DFT results

According to r2SCAN, delafossite LaCuO2 (remark: without LO-TO splitting) has a highest phonon wavenumber at q = 0 (without LO–TO splitting) of 651 cm⁻¹. As measured, LaCuO2 (R-3m) has a highest zone-centre phonon of 652 cm⁻¹ (3-layer polytype, powder, Raman).

At the r²SCANh level, Co2MnGe (space group Fm-3m) shows a μ_spin(Co) of 1.06 μ_B and a μ_spin(Mn) of 3.38 μ_B. In the lab, it shows an ordered moment of 0.93 μB (for Co, XMCD) and an ordered moment of 3.25 μB (for Mn, XMCD).